Calculated properties

At the PBEsol+D3 level, MgCd3S2Se2 (P3m1) (remark: without LO-TO splitting) shows a highest Γ-point phonon frequency of 367 cm^-1. According to SevenNet-0+D3(BJ) (machine-learned potential), Lu2InN3 (Immm, orthorhombic) has a shear modulus (VRH average) of 84.41 GPa, a polycrystalline Young's modulus (Hill) of 214.8 GPa, a Poisson's ratio from the Hill-averaged bulk and shear moduli of 0.273, a polycrystalline longitudinal sound velocity of 5.010 km/s, a transverse acoustic velocity vT in polycrystalline form of 2.801 km/s and an elastic Debye temperature θD of 394.4 K. According to DFT (PBE), ordered Hf0.2Zr0.8O2 (R-3m, rhombohedral) has a harmonic mean of the directional hole effective masses of 0.716 m_e. At the DFT (PBEsol) level, Ru2GeSi (P21) (-3% biaxial strain in the (001) plane, other dimensions held) (remark: doubtful: the gap is so narrow that the bands may be crossed or inverted) shows a calculated lowest direct band-gap energy E_dir of 0.239 eV. In experiments on unstrained RuSi0.5Ge0.5 (alloy, P213), the band gap is 0.2 eV (electrical transport). At the DFT (PBE) level, hexagonal WC (P-6m2) (-3% biaxial strain in the (0001) plane) shows a mean atomic volume of 10.0 Å³/atom. Measurements on unstrained WC (P-6m2) find a volume of 10.38 Å³/atom (diffraction). At the GFN1-xTB (tight binding) level, W3MoSe8 (P-6m2) shows a harmonic mean of the directional hole effective masses of 0.798 m_e. According to Stillinger-Weber (force field), CdHgSeTe (P3m1, trigonal) (remark: without LO-TO splitting) has a highest Γ-point phonon frequency of 240 cm^-1. At the DFT (PBEsol) level, ordered Ru2Ge0.5Si0.5 (P-6m2, hexagonal) shows a mean atomic volume of 13.4 Å³/atom. According to DFT (PBE), L12 AuCu3 (in the PdCu3 lattice) has a DOS within ~0.2 eV of EF of 0.283 states/eV per atom, a shear modulus (VRH average) of 57.09 GPa, a polycrystalline Young's modulus (Hill) of 154.9 GPa, a second-order elastic constant C11 of 224.4 GPa, a second-order elastic constant C12 of 158.1 GPa and a second-order elastic constant C44 of 82.17 GPa. When unstrained AuCu3 (Pm-3m) is measured, the C11 is 190.7 GPa (single crystal). When unstrained AuCu3 (fcc, Fm-3m) is measured, the Young's modulus is 114.74 GPa (polycrystal). When unstrained AuCu3 (fcc, Pm-3m) is measured, the C12 is 138.3 GPa (single crystal, ordered) and the C44 is 66.3 GPa (single crystal, ordered). According to PET-OMat-S (machine-learned potential), Fe2Pt3Ni3 (P4mm, tetragonal) has a mean atomic volume of 13.0 Å³/atom. At the DFT-LDA level, Co4AgCu3 (I4/mmm) shows a DOS within ~0.2 eV of EF of 1.061 states/eV per atom, a spin polarization near the Fermi level of -73.39 % and a maximum site-projected spin moment of 1.748 Bohr magnetons. According to DFT (r2SCAN), Cd7S5Se2 (R3m, rhombohedral) has a calculated E_gap of 1.00 eV. At the optB86b-vdW level, Hf7ZrC8 (C2/m) (at 2.5 GPa) shows a DOS within ~0.4 eV of EF of 0.143 states/eV per atom. At the rigid-ion Morse (force field) level, orthorhombic tridymite (SiO2) (C2221) (-1.5% uniaxial strain along [010]) shows a mean atomic volume of 14.9 Å³/atom. In experiments on unstrained SiO2 (C2221), the volume is 15.08 Å³/atom (diffraction). According to DFT (PBE), MgGd2Ge2 (P4/mbm, tetragonal) (under uniaxial strain of -0.75% in the [001] direction) has an average lateral strain of 0.229 %. According to DFT (PBEsol), ordered In0.5Ga1.5O3 (Cm, monoclinic) has a formation enthalpy of -1.79 eV/atom. At the MACE-MPA-0 (machine-learned potential) level, LaAsTe3 (P21/m) (+1.5% uniaxial strain along [100]) (remark: doubtful: it relaxed to a cell whose proportions differ from the given one's by over 8%) shows an energy difference ΔE with respect to the unstrained lattice of 1.430 meV atom⁻¹ and a uniaxial stress (+ tensile, − compressive) of 0.969 GPa. At the HSE06@PBE level, ordered WS1.75Se0.25 (P3m1, trigonal) (external pressure of 1 GPa) shows a calculated lowest direct band-gap energy E_dir of 1.944 eV. At the AM05 level, cubic perovskite BaNbO3 shows a DOS within ~0.2 eV of EF of 0.242 states/eV per atom, a shear modulus (VRH average) of 101.9 GPa, a polycrystalline Young's modulus (Hill) of 257.5 GPa, a second-order elastic constant C11 of 354.5 GPa, a second-order elastic constant C12 of 95.71 GPa and a second-order elastic constant C44 of 86.76 GPa. According to MACE-MPA-0 (machine-learned potential), Co2NiPt2CuAl6 (Pmm2, orthorhombic) has a formation enthalpy of -0.65 eV/atom. According to DFT (PBEsol), InGa2AlSb4 (R3m, rhombohedral) ((0001) in-plane biaxial strain of -1.5%) has a mean atomic volume of 29.6 Å³/atom. At the rVV10 level, AlB2N3 (C2/m, monoclinic) shows a me* of 0.49 m_e. At the DFT (PBE) level, Zn2SO4 (P2/c, monoclinic) shows a harmonic mean of the directional hole effective masses of 0.675 m_e. At the vdW-DF2 level, AgCo (R-3m, rhombohedral) shows a DOS within ~0.2 eV of EF of 0.962 states/eV per atom, an average Fermi velocity of 3.585 10⁵ m/s, a spin polarization near the Fermi level of -70.68 % and a maximum site-projected spin moment of 1.729 Bohr magnetons. According to HSE06@PBE, ordered GaSe0.25S0.75 (P3m1, trigonal) ((0001) in-plane biaxial strain of +0.5%) has a calculated lowest direct band-gap energy E_dir of 2.106 eV. At the DFT (PBEsol) level, Mn2OS (R-3m, rhombohedral) (magnetic moments reversed on every other (10-11) plane) shows a ρ of 5.128 g/cm³ and a ⟨dNN⟩ of 2.282 Å. At the DFT-LDA level, CuScAsCl (R3m, rhombohedral) shows a DOS within ~0.2 eV of EF of 0.927 states/eV per atom, an average Fermi velocity of 2.353 10⁵ m/s and a maximum site-projected spin moment of 0.000 Bohr magnetons. According to MACE-MPA-0 (machine-learned potential), SnNb2O6 (R3, rhombohedral) (remark: without LO-TO splitting) has a highest Γ-point phonon frequency of 889 cm^-1. According to DFT (PBEsol), Fe9PtPd2 (Cmmm, orthorhombic) has a unit cell dimension a of 5.169 Å, a b lattice parameter of 15.53 Å, a lattice parameter c of 3.691 Å, a ρ of 10.20 g/cm³, a ⟨dNN⟩ of 2.579 Å and a shortest Pt–neighbor distance in the first coordination shell of 2.584 Å. At the DFT (r2SCAN) level, PdMn (P4/mmm) (remark: not the ground state) shows a DOS within ~0.2 eV of EF of 0.308 states/eV per atom, an average Fermi velocity of 6.970 10⁵ m/s, a spin polarization near the Fermi level of -18.92 % and a maximum site-projected spin moment of 4.158 Bohr magnetons. Measurements on PdMn (CuAuI type, P4/mmm) find an ordered moment of 4.4 μB (for Mn, 298 K, neutron diffraction). According to LDA+U, Mg2CrMoO8 (Amm2) (-0.75% uniaxial strain along [100]) has an energy difference ΔE with respect to the unstrained lattice of 0.183 meV atom⁻¹ and a uniaxial stress (+ tensile, − compressive) of -0.652 GPa. According to DFT-LDA, Hg3STe2 (I-4m2) (remark: doubtful: it includes the strain energy of another functional's geometry) has a formation enthalpy of -0.13 eV/atom.